Computed values

We ran Boltzmann equation in PET-MAD, on a structure that the potential relaxed and DFT didn't on rhombohedral ordered SnTe$_{0.875}$S$_{0.125}$ in R3m (temperature: 300) and found that its mean lattice thermal conductivity at 300 K by the Boltzmann equation in a learned potential is 1.17 W/(m K), its lattice thermal conductivity in its best direction at 300 K by the Boltzmann equation in a learned potential is 1.19 W/(m K), its lattice thermal conductivity in its worst direction at 300 K by the Boltzmann equation in a learned potential is 1.15 W/(m K), its ratio of the best direction's lattice thermal conductivity to the worst's at 300 K by the Boltzmann equation in a learned potential is 1.03, its mean lattice thermal conductivity with one isotope of each element at 300 K by the Boltzmann equation in a learned potential is 1.18 W/(m K) and its mean width of the phonons, as a share of their frequency, at 300 K by the Boltzmann equation in a learned potential is 3.79 %.
We ran r2SCAN+rVV10 on In2MoO6 in P321 and found that its volume is 12.1 Å³ per atom.
When K$_{2}$V$_{3}$O$_{8}$ fresnoite is calculated with DFT (r2SCAN) (remark: the magnetic order is undecided), the largest atomic moment is 0.61 μB, the magnetisation is 0.06 T and the lead of parallel spins over the best other order is 0.0 meV per magnetic atom. In experiments on K2V3O8 (P4bm), the ordered moment is 0.72 μB (single crystal, for V, 1.6 K, single-crystal neutron diffraction).
When the (10-10) surface of Ti2TlC in P63/mmc is calculated with DFT (r2SCAN), the work function is 3.99 eV.
We ran DFT (r2SCAN) on hexagonal Mg$_{2}$Ni$_{3}$Zn(0001) surface in P6$_{3}$/mmc (NSP calculation) and found that its surface energy is 1.60 J/m².
We ran DFT (r2SCAN) on tetragonal rubidium perrhenate in I4$_{1}$/a and found that its volume is 18.8 Å³ per atom.
We ran DFT (r2SCAN) on beta-divanadium nitride and found that its width of the hyperbolic range of photon energy is 0.00 eV, its chroma C* is 3, its lightness L* is 81, its redness a* is -1, its yellowness b* is 3 and its least plasma energy over polarisations is 3.26 eV.
We ran r2SCAN+rVV10 on monoclinic thorium silicate in P2$_{1}$/c and found that its magnetic moment is 0.00 μB per atom.